compound  symmetry  method  calculated band gap [eV]  expt.
InCl  Cmcm  HSE06+D3  1.39  -
YMo15C8  P1  r²SCAN  0.00  -
rhombohedral Tl3HgRu4O14  No. 166  HSE06  0.00  -
monoclinic AgZnInTe3  No. 8  r2SCAN+rVV10  0.55  -
Y2TeO6  P321  HSE06  5.20  -
monoclinic CuAlP4  No. 14  r²SCAN  0.91  -
tetragonal CsKLi4Se2S  No. 129  HSE06  2.77  -
stannite Cu2CdGeSe4  I-42m  HSE06 with spin-orbit coupling  0.81  band gap 1.14 eV (powder, external quantum efficiency edge)
orthorhombic AgTaF8  No. 60  HSE06  2.87  -
orthorhombic NiRh4Ga3  No. 47  r²SCAN  0.00  -
tetragonal MgTaNbO6  No. 113  HSE06  3.84  -
CdIn2SiP4  Pmn21  HSE06  2.14  -
Ga7P7H3Cl3  Pmn21  r2SCAN+rVV10  2.14  -
triclinic Sc2HfO5  No. 2  HSE06  5.72  -
trigonal MgAs2O6  No. 162  HSE06  5.46  -
tetragonal BaSr2BiBr3  No. 123  HSE06  1.68  -
luzonite-type InGa3P4  No. 215  HSE06  2.04  -
LaBiGa2O6  Cmc21  HSE06  4.67  -
monoclinic In2Se3 (diindium triselenide)  No. 8  HSE06  1.23  In2Se3 (phase not stated): band gap 1.25 eV (298 K)
SrCaTiO4  Pbcm  HSE06  3.59  -
orthorhombic LiTiO(AsO4) (lithium titanyl arsenate)  No. 62  HSE06  5.20  -
La4Si2PO8Cl  Pnma  HSE06  3.06  -
defect chalcopyrite manganese selenogallate  -  HSE06  2.74  band gap 2.5 eV (single crystal, 298 K, optical absorption edge)
hexagonal MoAl2  No. 180  HSE06  0.00  MoAl2 (phase not stated): band gap 0 eV (metallic, no gap)